DFT results

DFT (r2SCAN) predicts that orthorhombic TlZnMoO₄(OH) (P2₁2₁2₁, no. 19) has a formation enthalpy of -1.68 eV per atom. hybrid DFT (HSE06) predicts that orthorhombic LuRhO₃ (Pnma, no. 62) has a formation enthalpy of -2.32 eV per atom. Experiment gives it a formation enthalpy of -2.45 eV per atom (at 298 K, by a solid-electrolyte electrochemical cell). r²SCAN+rVV10 gives WO3 (P4/nmm) a formation enthalpy of -2.31 eV per atom. Experimentally, WO3 (yellow, P21/c) has a formation enthalpy of -840 kJ/mol (298 K). r²SCAN+rVV10 gives trigonal TlPbAs (P3̄m1, no. 164) a formation enthalpy of -0.06 eV per atom. DFT (r2SCAN) gives tetragonal Ta₂FeH₂ (I4/mmm, no. 139) a formation enthalpy of -0.13 eV per atom. r²SCAN+rVV10 gives trigonal GeSiCl (P3̄m1, no. 164) a formation enthalpy of -0.56 eV per atom. DFT (r2SCAN) predicts that monoclinic YTiNbO₆ (P2₁/c, no. 14) has a formation enthalpy of -3.41 eV per atom. DFT (r2SCAN) predicts that Na6SrSb2S9 (R-3) has a formation enthalpy of -0.94 eV per atom. DFT (r2SCAN) gives LuRh3 (Pm-3m) a formation enthalpy of -0.58 eV per atom. DFT (r2SCAN) gives monoclinic MgIn₂Sn₂ (C2/m, no. 12) a formation enthalpy of 0.04 eV per atom. r²SCAN+rVV10 gives B1 YbAs a formation enthalpy of -1.43 eV per atom. As measured, it has a formation enthalpy of -1.34 eV/atom (NaCl structure). r²SCAN+rVV10 gives MgSiS4 (C2/m) a formation enthalpy of -0.83 eV per atom. DFT (r2SCAN) gives tetragonal LaAlSi (I4₁md, no. 109) a formation enthalpy of -0.74 eV per atom. r²SCAN+rVV10 gives rhombohedral GaSbO₃ (R3m, no. 160) a formation enthalpy of -1.70 eV per atom. r²SCAN+rVV10 predicts that monoclinic SnH₂B₂O₅ (Cm, no. 8) has a formation enthalpy of -1.89 eV per atom. rev-vdW-DF2 gives LiCuO (I4/mmm) a formation enthalpy of -1.29 eV per atom. In experiments on LiCuO (I4/mmm), the formation enthalpy is -391.9 kJ/mol (powder, 298 K, oxide melt drop solution calorimetry). r²SCAN+rVV10 gives monoclinic NaCrTiS₄ (Pm, no. 6) a formation enthalpy of -1.37 eV per atom. r²SCAN+rVV10 predicts that rhombohedral La₂PI (R3̄m, no. 166) has a formation enthalpy of -1.69 eV per atom. DFT (r2SCAN) predicts that La2RuCuI (R3m) has a formation enthalpy of -0.70 eV per atom. DFT (LDA) predicts that cubic Sc₂TcAu (Fm3̄m, no. 225) has a formation enthalpy of -0.55 eV per atom. r²SCAN+rVV10 gives cubic KSnVO₄ (P2₁3, no. 198) a formation enthalpy of -2.11 eV per atom. DFT (PBEsol) predicts that cubic RbCaIrH₆ (F4̄3m, no. 216) has a formation enthalpy of -0.49 eV per atom. DFT (r2SCAN) predicts that monoclinic La₂Y₂OsBr₄ (C2/c, no. 15) has a formation enthalpy of -1.48 eV per atom. DFT (r2SCAN) gives rhombohedral K₂Pb₂Se₃ (R3, no. 146) a formation enthalpy of -0.96 eV per atom. DFT (r2SCAN) gives monoclinic Rb₂ZnSiTe₄ (C2, no. 5) a formation enthalpy of -0.75 eV per atom. DFT (r2SCAN) predicts that orthorhombic LaAcNi₄P₄ (Cmmm, no. 65) has a formation enthalpy of -1.02 eV per atom. DFT (r2SCAN) gives high-temperature tetragonal NbO(PO₄) a formation enthalpy of -2.66 eV per atom. DFT (r2SCAN) predicts that orthorhombic Mo₂TcAl₂Si₄ (C222, no. 21) has a formation enthalpy of -0.50 eV per atom. r²SCAN+rVV10 predicts that tetragonal Na₂MgH₄ (I4/mmm, no. 139) has a formation enthalpy of -0.30 eV per atom. DFT (r2SCAN) predicts that Lu3Nb2C5 (R-3m) has a formation enthalpy of -0.58 eV per atom. hybrid DFT (HSE06) predicts that hexagonal CsAlF4 (P-62m) has a formation enthalpy of -3.50 eV per atom. r²SCAN+rVV10 gives KAgI2 (I4/mcm) a formation enthalpy of -0.98 eV per atom.